{"formula": "Cu₄PdHf", "sg": "F-43m", "xc": "DFT (r2SCAN)", "G [GPa]": 69.3, "modulus of elasticity [GPa]": 184, "ν": 0.32, "crystallographic density Dx [g/cm³]": 11.2, "bulk modulus (K) [GPa]": 175, "universal anisotropy index (5G_V/GR + KV/KR − 6)": 0.01}
{"formula": "Pd₃Yb₂Ge₅", "sg": "Ibam", "measured": "density 9.23 g/cm³ (U2Co3Si5 type, 298 K, X-ray density, powder XRD Rietveld)", "xc": "DFT (r2SCAN)", "G [GPa]": 33.5, "modulus of elasticity [GPa]": 90.7, "ν": 0.35, "crystallographic density Dx [g/cm³]": 9.22, "bulk modulus (K) [GPa]": 102, "universal anisotropy index (5G_V/GR + KV/KR − 6)": 0.35}
{"formula": "IrRuNb₆", "sg": "Pm-3", "xc": "DFT (r2SCAN)", "G [GPa]": 101, "modulus of elasticity [GPa]": 264, "ν": 0.31, "crystallographic density Dx [g/cm³]": 10.4, "bulk modulus (K) [GPa]": 227, "universal anisotropy index (5G_V/GR + KV/KR − 6)": 0.58}
{"formula": "BaGeF", "sg": "R-3m", "xc": "DFT (r2SCAN)", "G [GPa]": 29.2, "modulus of elasticity [GPa]": 74.0, "ν": 0.27, "crystallographic density Dx [g/cm³]": 5.29, "bulk modulus (K) [GPa]": 52.6, "universal anisotropy index (5G_V/GR + KV/KR − 6)": 0.43}
{"formula": "Sc3Ag2Sn4", "sg": "C2/m", "xc": "DFT (r2SCAN)", "G [GPa]": 30.2, "modulus of elasticity [GPa]": 78.5, "ν": 0.30, "crystallographic density Dx [g/cm³]": 6.68, "bulk modulus (K) [GPa]": 61.2, "universal anisotropy index (5G_V/GR + KV/KR − 6)": 1.5}
{"formula": "spinel Rb₂HgC₄N₄", "measured": "Rb2HgC4N4 (α, R-3c): density 2.881 g/cm³", "xc": "r2SCAN+rVV10", "G [GPa]": 2.2, "modulus of elasticity [GPa]": 6.3, "ν": 0.44, "crystallographic density Dx [g/cm³]": 2.81, "bulk modulus (K) [GPa]": 17.3, "universal anisotropy index (5G_V/GR + KV/KR − 6)": 1.0}
{"formula": "CuNi₂Sc₃", "sg": "P-3m1", "xc": "DFT (r2SCAN)", "G [GPa]": 45.2, "modulus of elasticity [GPa]": 119, "ν": 0.32, "crystallographic density Dx [g/cm³]": 5.46, "bulk modulus (K) [GPa]": 110, "universal anisotropy index (5G_V/GR + KV/KR − 6)": 0.03}
{"formula": "barium chromate(VI)", "sg": "Cmcm", "measured": "BaCrO4 (Pnma): density 4.5 g/cm³ (288 K, printed as specific gravity), bulk modulus 53.3 GPa (powder, synchrotron X-ray diffraction in a diamond-anvil cell with helium)", "xc": "DFT (r2SCAN)", "G [GPa]": 14.3, "modulus of elasticity [GPa]": 38.8, "ν": 0.35, "crystallographic density Dx [g/cm³]": 3.91, "bulk modulus (K) [GPa]": 43.2, "universal anisotropy index (5G_V/GR + KV/KR − 6)": 10}
{"formula": "Al₈Fe₄Ca", "sg": "I4/mmm", "xc": "DFT (r2SCAN)", "G [GPa]": 81.0, "modulus of elasticity [GPa]": 193, "ν": 0.19, "crystallographic density Dx [g/cm³]": 4.13, "bulk modulus (K) [GPa]": 103, "universal anisotropy index (5G_V/GR + KV/KR − 6)": 0.38}
{"formula": "AlSr₂NaP₃", "sg": "C2/m", "xc": "DFT (r2SCAN)", "G [GPa]": 32.9, "modulus of elasticity [GPa]": 80.8, "ν": 0.23, "crystallographic density Dx [g/cm³]": 3.14, "bulk modulus (K) [GPa]": 49.3, "universal anisotropy index (5G_V/GR + KV/KR − 6)": 0.09}
{"formula": "RhGaS₃", "sg": "Pnma", "xc": "DFT (r2SCAN)", "G [GPa]": 23.7, "modulus of elasticity [GPa]": 60.6, "ν": 0.28, "crystallographic density Dx [g/cm³]": 4.27, "bulk modulus (K) [GPa]": 43.0, "universal anisotropy index (5G_V/GR + KV/KR − 6)": 2.0}
{"formula": "InTaTi₂", "sg": "P4/mmm", "xc": "DFT (r2SCAN)", "G [GPa]": 60.4, "modulus of elasticity [GPa]": 155, "ν": 0.28, "crystallographic density Dx [g/cm³]": 8.84, "bulk modulus (K) [GPa]": 118, "universal anisotropy index (5G_V/GR + KV/KR − 6)": 1.1}
{"formula": "Mn3Ir5", "sg": "Cmmm", "xc": "DFT (r2SCAN)", "G [GPa]": 156, "modulus of elasticity [GPa]": 388, "ν": 0.24, "crystallographic density Dx [g/cm³]": 17, "bulk modulus (K) [GPa]": 248, "universal anisotropy index (5G_V/GR + KV/KR − 6)": 0.41}
{"formula": "C₈H₂₂I₆N₂", "sg": "P-1", "xc": "r2SCAN+rVV10", "G [GPa]": 4.7, "modulus of elasticity [GPa]": 12.5, "ν": 0.33, "crystallographic density Dx [g/cm³]": 2.96, "bulk modulus (K) [GPa]": 10.0, "universal anisotropy index (5G_V/GR + KV/KR − 6)": 5.7}
{"formula": "La₆Ge₂Te₃Se", "sg": "C2/m", "xc": "r2SCAN+rVV10", "G [GPa]": 34.5, "modulus of elasticity [GPa]": 87.3, "ν": 0.26, "crystallographic density Dx [g/cm³]": 6.24, "bulk modulus (K) [GPa]": 61.6, "universal anisotropy index (5G_V/GR + KV/KR − 6)": 1.7}
{"formula": "Bi₂CuPt₇Sb₂", "sg": "I4/mmm", "xc": "DFT (r2SCAN)", "G [GPa]": 40.8, "modulus of elasticity [GPa]": 111, "ν": 0.36, "crystallographic density Dx [g/cm³]": 14, "bulk modulus (K) [GPa]": 127, "universal anisotropy index (5G_V/GR + KV/KR − 6)": 0.44}